Computed values

In experiments on NaInO2 (R-3m), the band gap is 3.9 eV (rhombohedral delafossite, powder, diffuse reflectance spectroscopy). NaInO2 (R-3m) (r2SCAN-optimized structure) was studied in PBEsol-1/2, where its computed minimum direct band gap equals 4.24 eV.

Experimentally, KCu3S2 (C2/m) has a band gap of 1.46 eV (powder, UV-vis absorption). KCu3S2 (C2/m) (r2SCAN-optimized structure) was studied in PBE0, where its computed minimum direct band gap equals 2.30 eV.

KOH (P2_1/c) was studied in r2SCANh, where its computed minimum direct band gap equals 5.46 eV.

Within HSE06 hybrid DFT, CdI2-type MgI2 is found to have a computed minimum direct band gap of 4.78 eV.

Within HSEsol, CsOH (Cmc2_1) is found to have a computed minimum direct band gap of 5.53 eV.

In experiments on Y3Ga5O12 (Ia-3d), the optical gap is 5.5 eV (295 K, absorption onset). Y3Ga5O12 garnet was studied in MS2, where its computed minimum direct band gap equals 3.74 eV.

CePO4 (P2_1/c) was studied in B3LYP, where its computed minimum direct band gap equals 4.49 eV.

beryllonite (NaBePO4) was studied in r2SCAN meta-GGA, where its computed minimum direct band gap equals 6.54 eV.

Experiment gives PbSe (Fm-3m) a smallest direct gap of 0.29 eV (rocksalt, 300 K, direct). Within HISS, rock-salt PbSe (r2SCAN+rVV10 optimized structure) is found to have a computed minimum direct band gap of 0.86 eV.

Within r2SCAN0, LaFeO3 perovskite (Pnma) (based on the r²SCAN + U crystal structure) is found to have a computed minimum direct band gap of 5.09 eV.

Measurements on AgCl (Fm-3m) find a smallest direct gap of 5.15 eV (single crystal, direct transition at zone centre). Within HSE06 hybrid DFT, rock-salt AgCl (Fm-3m) is found to have a computed minimum direct band gap of 4.42 eV.

In experiments on TlPbI3 (Cmcm), the band gap is 2.3 eV. Within G₀W₀@r2SCAN, plus r2SCAN's shift by spin-orbit coupling, TlPbI3 (Cmcm) (r2SCAN+rVV10 optimized structure) is found to have a computed minimum direct band gap of 2.56 eV.